DFT results

[PBEsol] Lu2RhCoC2 [Pmmm], (100)-plane biaxial strain: +0.75%: density of states N(E) averaged over approximately EF ± 0.2 eV = 0.545 states/eV per atom, E(ε) − E(0) = 2.023 meV per atom, ⟨σ∥⟩ (tension positive) = 2.916 GPa
[PBEsol] Al3Ti2 [R-3m] (remark: doubtful): density of states N(E) averaged over approximately EF ± 0.2 eV = 0.737 states/eV per atom
[PBEsol] CaNi2As2 [I4/mmm]: density of states N(E) averaged over approximately EF ± 0.2 eV = 0.489 states/eV per atom, ħω_p (directional average) = 4.822 eV, intraband plasma frequency ωp (E ∥ ab) = 4.246 eV, intraband plasma frequency ωp (E ∥ c) = 5.806 eV, product of resistivity and electron mean free path, averaged over directions = 12.01 10⁻¹⁶ Ω m², in-plane ρλ product = 14.61 10⁻¹⁶ Ω m² [expt.: plasma energy 4.34 eV (single crystal, in the basal plane, 300 K, ab-plane reflectance)]
[PBEsol] NbMoO5 [Amm2], (001)-plane biaxial strain: -2.4%: density of states N(E) averaged over approximately EF ± 0.2 eV = 0.297 states/eV per atom, ⟨σ∥⟩ (tension positive) = -10.89 GPa
[r2SCAN] PbSiGe2 [P3m1], ε_[1-100] = -2.4%, uniaxial (remark: doubtful: the k-mesh, or the interpolation on it, may be too coarse): density of states N(E) averaged over approximately EF ± 0.2 eV = 0.122 states/eV per atom
[r2SCAN] Mn [Im-3m]: density of states N(E) averaged over approximately EF ± 0.2 eV = 1.720 states/eV per atom, ⟨vF⟩ = 3.892 10⁵ m/s
[PBE] Fe2SbCl, 2D sheet: density of states N(E) averaged over approximately EF ± 0.2 eV = 0.477 states/eV per atom, spin polarization P close to the Fermi level = 4.81 %, maximum atom-resolved spin moment = 2.646 μB
[LDA] IrO2 [P42/mnm], +2% strain along [001], no Poisson relaxation: density of states N(E) averaged over approximately EF ± 0.2 eV = 0.460 states/eV per atom, E(ε) − E(0) = 9.444 meV per atom, applied uniaxial stress (σ > 0 for tension) = 14.29 GPa
[vdW-DF-cx] GaAlNAs [R3m], in the unit cell of GaAlNSb: density of states N(E) averaged over approximately EF ± 0.2 eV = 0.257 states/eV per atom
[r2SCAN] HfZrTi2N4 [Cm], +3% uniaxial strain along [010]: density of states N(E) averaged over approximately EF ± 0.2 eV = 0.397 states/eV per atom
[LAK] half-Heusler MnPtSn [F-43m]: density of states N(E) averaged over approximately EF ± 0.2 eV = 0.467 states/eV per atom, ⟨vF⟩ = 7.254 10⁵ m/s, spin polarization P close to the Fermi level = -14.30 %, maximum atom-resolved spin moment = 4.002 μB [expt.: ordered moment 3.52 μB (cubic half-Heusler, for Mn, 2 K, powder neutron diffraction)]
[r2SCAN] Mn6IrNiN2 [P4/mmm], at 10 GPa: density of states N(E) averaged over approximately EF ± 0.2 eV = 1.126 states/eV per atom
[PBEsol+U] TeMoO6 [P4/mmm] (remark: doubtful): density of states N(E) averaged over approximately EF ± 0.2 eV = 0.105 states/eV per atom
[PBE] Ga2Al2N3Sb [Pm], in the unit cell of Ga2Al2N3As: density of states N(E) averaged over approximately EF ± 0.2 eV = 0.114 states/eV per atom
[rev-vdW-DF2] SnGeIn2Te5 [R3m], on the lattice of SnGeBi2Te5: density of states N(E) averaged over approximately EF ± 0.2 eV = 0.341 states/eV per atom
[LDA] ZrMoMn2Ru4 [R-3m], (0001)-plane biaxial strain: -1.5%: density of states N(E) averaged over approximately EF ± 0.2 eV = 0.782 states/eV per atom, spin polarization P close to the Fermi level = 49.44 %, maximum atom-resolved spin moment = 3.137 μB
[PBE] FeNiB2 [Amm2], +2.4% strain along [010], no Poisson relaxation: density of states N(E) averaged over approximately EF ± 0.2 eV = 0.367 states/eV per atom, ⟨vF⟩ = 3.577 10⁵ m/s, spin polarization P close to the Fermi level = 16.27 %, maximum atom-resolved spin moment = 1.192 μB
[PBEsol] NbTaCSi [R3m], at 5 GPa: density of states N(E) averaged over approximately EF ± 0.2 eV = 0.661 states/eV per atom, ⟨vF⟩ = 5.138 10⁵ m/s
[revTPSS] TiW2S3Se3 [P3m1]: density of states N(E) averaged over approximately EF ± 0.2 eV = 0.346 states/eV per atom
[LDA] CoNiCu [P3m1]: density of states N(E) averaged over approximately EF ± 0.2 eV = 1.067 states/eV per atom, ⟨vF⟩ = 2.948 10⁵ m/s, spin polarization P close to the Fermi level = -65.55 %, maximum atom-resolved spin moment = 1.514 μB
[PBE] LiAgFe2O4 [P2/m] (remark: doubtful): density of states N(E) averaged over approximately EF ± 0.2 eV = 0.584 states/eV per atom, spin polarization P close to the Fermi level = -9.86 %
[PBE] MgSnAs2 [R3m] (remark: doubtful): density of states N(E) averaged over approximately EF ± 0.2 eV = 0.076 states/eV per atom
[r2SCAN] Sr2TiNbO6 [I4/m], ε_[100] = -1%, uniaxial: density of states N(E) averaged over approximately EF ± 0.2 eV = 0.219 states/eV per atom, E(ε) − E(0) = 1.041 meV per atom, applied uniaxial stress (σ > 0 for tension) = -2.413 GPa
[PBE] Hf2Nb2CrN5 [I4/mmm], (001)-plane biaxial strain: -2.4%: density of states N(E) averaged over approximately EF ± 0.2 eV = 0.369 states/eV per atom, spin polarization P close to the Fermi level = 14.07 %, maximum atom-resolved spin moment = 2.179 μB